PET-MAD-S 1.6 (machine-learned potential) run on CoGeNiSi (Pmc2_1), -1% uniaxial strain along [001] finished: volume = 12.3 Å³ per atom
GFN1-xTB (tight binding) run on Nb (Im-3m), at 8 GPa finished: volume = 17.9 Å³ per atom; vs observed: Nb (Im-3m) at ambient pressure: volume = 18.56 Å³/atom (diffraction)
MACE-MPA-0 (machine-learned potential) run on Mn6PdRu (P-6m2), -0.75% biaxial strain in the (0001) plane finished: volume = 12.5 Å³ per atom
rev-vdW-DF2 run on O2SnSr (P4mm) finished: volume = 16.9 Å³ per atom
PBEsol run on AuInLiSn (F-43m) finished: volume = 19.9 Å³ per atom
PET-OMat-S (machine-learned potential) run on 24R-SiC (R3m), -1% biaxial strain in the (0001) plane finished: volume = 10.3 Å³ per atom; vs observed: unstrained SiC (24-layer polytype, R3m): volume = 10.37 Å³/atom (diffraction)
PBEsol run on ordered Hf0.5Ti0.5N (P4/mmm), +3% biaxial strain in the (001) plane finished: volume = 11.0 Å³ per atom
PET-OMat-S (machine-learned potential) run on sphalerite SeZn, +1% biaxial strain in the (001) plane finished: volume = 23.8 Å³ per atom; vs observed: unstrained SeZn (F-43m): volume = 22.76 Å³/atom (diffraction)
MACE-MPA-0 (machine-learned potential) run on NaSbTe2 (R-3m) finished: volume = 32.4 Å³ per atom
PBEsol run on C5Ta3W2 (R-3m), at 6 GPa finished: volume = 10.5 Å³ per atom
PBEsol run on Zr2MoRu3Si3 (Amm2), +1% uniaxial strain along [100] finished: volume = 15.0 Å³ per atom
optB88-vdW run on TiSn2Se6 (C2/m) finished: volume = 25.9 Å³ per atom